Simulation summary

1. Ga₃PAsSb in P3m1: LDA average DOS within approximately ±0.4 eV of the Fermi level 0.051 states/eV per atom
2. Pt₅TlSi in P4/mmm, In-for-Tl substitution, under +2.25% of biaxial strain in the (001) plane (on the ordered crystal's own axes), 1 in 4: LDA (remark: doubtful) average DOS within approximately ±0.4 eV of the Fermi level 0.457 states/eV per atom
3. TaIrO₄ in Pmn2₁, La-for-Ta substitution, 1 in 4: r²SCAN average DOS within approximately ±0.4 eV of the Fermi level 0.255 states/eV per atom
4. zirconium carbosulfide MAX phase: LDA average DOS within approximately ±0.4 eV of the Fermi level 0.212 states/eV per atom
5. TiNbSi4 in F222: PBE average DOS within approximately ±0.4 eV of the Fermi level 0.271 states/eV per atom
6. HfTi₂ZrSe₇Te, isolated sheet: PBEsol (remark: doubtful) average DOS within approximately ±0.4 eV of the Fermi level 0.253 states/eV per atom
7. lithium in Fm3̄m: PBE average DOS within approximately ±0.4 eV of the Fermi level 0.486 states/eV per atom, directionally averaged bare plasma frequency 6.659 eV, orientationally averaged ρλ figure of merit 9.400 10⁻¹⁶ Ω m²; vs observed: Li (Im-3m): plasma energy = 6.4 eV (by fitting optical data)
8. SnGe in Imm2, Al-for-Sn substitution (site 5 of 5), 1 in 15: PBEsol (remark: doubtful: it relaxed to a cell whose proportions differ from the given one's by over 8%) average DOS within approximately ±0.4 eV of the Fermi level 0.124 states/eV per atom
9. AgCuAs₂Te₂ in Pmn2₁, Se-for-Te substitution (next to 3 Ag and 1 As), 1 in 8: AM05 average DOS within approximately ±0.4 eV of the Fermi level 0.227 states/eV per atom
10. alpha-CTa2 in P-3m1: WC average DOS within approximately ±0.4 eV of the Fermi level 0.292 states/eV per atom
11. Li₃Zn in Fm3̄m: optB88-vdW average DOS within approximately ±0.4 eV of the Fermi level 0.428 states/eV per atom
12. G-phase Mn₆Ni₁₆Ge₇, Pb-for-Ge substitution (site 1 of 2), 1 in 7: PBEsol average DOS within approximately ±0.4 eV of the Fermi level 0.671 states/eV per atom, total spin moment m_s of the cell 23.8 μ_B, max. atomic spin moment m_s 3.611 μ_B
13. TaNbMo₂P₄ in Amm2: PBE (remark: doubtful: it relaxed to a cell whose proportions differ from the given one's by over 8%) average DOS within approximately ±0.4 eV of the Fermi level 0.438 states/eV per atom
14. TaVSe₈ in P422: TPSS average DOS within approximately ±0.4 eV of the Fermi level 0.262 states/eV per atom, spin polarization ratio near the Fermi energy 3.78 %, max. atomic spin moment m_s 0.676 μ_B
15. SiSn in R3m: r²SCAN (remark: doubtful) average DOS within approximately ±0.4 eV of the Fermi level 0.092 states/eV per atom
16. dinickel boride in I4/mcm: PBEsol average DOS within approximately ±0.4 eV of the Fermi level 0.636 states/eV per atom